First-principles data

With rVV10, we obtain for YCoSi2 [#63] (keeping the LaCoSi2 lattice) a net spin moment of 0.12 μ_B/atom. With HSE06, we obtain for YMn2Si2 [#139] a net spin moment of 1.57 μ_B/atom. Calculations on MnGa [#198] (5 GPa) with PBEsol yield a net spin moment of 0.90 μ_B/atom. Calculations on Pt3Ni2Au [P4/mmm] (at 2.5 GPa) with HISS yield a net spin moment of 0.57 μ_B/atom. With PBEsol, we obtain for FeAuF6 [R-3] (+1.6% biaxial strain in the (10-10) plane) a net spin moment of 0.38 μ_B/atom. With r2SCAN+D3(BJ), we obtain for ZrVBr6 [#162] a net spin moment of 0.00 μ_B/atom. With AM05, we obtain for CoO (cobalt(II) oxide) [#36] a net spin moment of 0.00 μ_B/atom. Calculations on Fe2CoGe [#123] (+1% biaxial strain parallel to (100)) with HSE06 yield a net spin moment of 2.01 μ_B/atom. In experiments on unstrained Fe2CoGe (F-43m), the saturation moment per atom is 1.25 μB (polycrystal, 5 K, SQUID magnetometry at 5 T). Calculations on CaCuF6 [R-3] (+0.8% biaxial strain in the (0001) plane) with HSE06 yield a net spin moment of 0.12 μ_B/atom. Calculations on MnPd5 [#189] (shear strain of +4.5% between the [1-100] and [11-20] directions) with vdW-DF2 (remark: not the ground state) yield a net spin moment of 0.84 μ_B/atom. Calculations on IrNi5 [#65] (-2.25% biaxial strain parallel to (010)) with PBEsol yield a net spin moment of 0.50 μ_B/atom. Calculations on L10 NiFe [P4/mmm] (+3.6% shear strain between [001] and [100]) with r2SCAN yield a net spin moment of 1.77 μ_B/atom. When unstrained Fe0.5Ni0.5 (alloy, Fm-3m) is measured, the saturation moment per atom is 1.65 μB (magnetisation).